Computed values

DFT (r2SCAN) gives Pd6AuCu2Sn3 (Pmmm, #47) (-2.25% (010) biaxial strain, out-of-plane dimension fixed) (remark: without LO-TO splitting) a highest optical phonon frequency at Γ of 221 cm⁻¹.
DFT (r2SCAN) gives CaAgSb (Pnma, #62) a V/N of 25.0 Å³/atom. In experiments on it, the volume is 24.75 Å³/atom (diffraction).
hybrid DFT (HSE06) gives Au2B2S2TeSe (C2, #5) a V/N of 18.8 Å³/atom.
PBEsol+DMFT predicts that CrV2CN2 (Fmmm, #69) ((001) plane strained biaxially by +1%) has a largest screened d-shell local moment in the paramagnetic phase of 0.937 μB, a maximum short-time (τ = 0) d-shell moment of 2.080 μB and a QP mass enhancement of 1.771.
DFT-PBEsol gives SrLaVO4 (I4mm) a V/N of 13.1 Å³/atom.
DFT (r2SCAN) gives TeO3 (R-3c, #167) (-2.4% [0001] uniaxial strain) a hole effective mass mh* harmonically averaged over directions of 2.776 mₑ, an E_strained − E_unstrained of 4.487 meV/atom and a uniaxial stress (+ tensile, − compressive) of -5.067 GPa.
DFT-PBEsol predicts that VMo6Cr (Cmmm) has a V/N of 14.5 Å³/atom.
r2SCANh predicts that Ga2Al4Sb3As3 (P3m1, #156) has a theoretical band-gap energy of 1.18 eV.
DFT (r2SCAN) predicts that Al5Ag (Pmma, #51) has a V/N of 16.4 Å³/atom.
DFT (LDA) gives Sr2ZnO2Cl2 (C2/m) an electron effective mass of 0.40 mₑ.
DFT (LDA) predicts that ordered VS0.5Se1.5 (Pmm2, #25) has a net magnetic moment μ of 0.26 Bohr magnetons per atom.
DFT-PBEsol predicts that KAgZn2F6 (P4/mmm, #123) (remark: doubtful) has a hole effective mass mh* harmonically averaged over directions of 1.193 mₑ.
DFT-PBEsol gives ScRhPb (Pnma, #62) a θD^el of 193.4 K.
BEEF-vdW gives Mn3Ni (P-4m2, #115) a net magnetic moment μ of 0.00 Bohr magnetons per atom.
DFT (r2SCAN) predicts that Y2WMoSi2C (Cm, #8) has a formation energy of -0.67 eV per atom.
DFT-PBEsol gives CuReO4 (I4_1cd, #110) an isotropic shear modulus μ (Hill approximation) of 11.71 GPa, an isotropic Young's modulus in the Voigt–Reuss–Hill (VRH) scheme of 32.29 GPa, a single-crystal elastic constant C11 of 57.90 GPa, a single-crystal elastic constant C12 of 28.60 GPa and a single-crystal elastic constant C13 of 42.49 GPa.